Computed values

Crystal & Space group & Case & Functional & V/N [Å³ per atom] & experiment \\
\hline
NbZnLi2O4 & P-6m2 & - & PET-OMat-S (machine-learned potential) & 11.5 & - \\
BiCuSeO & P4/nmm & at 16 GPa & DFT (LDA) & 14.7 & - \\
w-BN & - & under biaxial strain of +3% in the (0001) plane & GFN1-xTB (tight binding) & 6.2 & unstrained BN (F-43m): volume = 5.91 Å³/atom (diffraction) \\
GeC & P-6m2 & - & DFT-r2SCAN & 11.1 & - \\
Cr2MoO9 & P4/mmm & - & PET-OMat-S (machine-learned potential) & 13.2 & - \\
CuCoO4 & Amm2 & - & DFT (LDA) & 8.6 & - \\
Sn2CuAuNi4 & Amm2 & - & DFT-r2SCAN & 13.9 & - \\
GaInAsBi & P3m1 & +2% biaxial strain in the (11-20) plane & DFT (LDA) & 29.5 & - \\
ZnHg6SeTe6 & R3m & under biaxial strain of -1% in the (0001) plane & DFT-PBE & 34.6 & - \\
Nb3TaC4 & C2/m & - & PET-MAD-S 1.6 (machine-learned potential) & 11.3 & - \\
BaSiO3 & Amm2 & under biaxial strain of -2% in the (001) plane & DFT-PBEsol & 12.8 & - \\
Sn2KAsF2 & P-6m2 & at 2 GPa & DFT (LDA) & 20.0 & - \\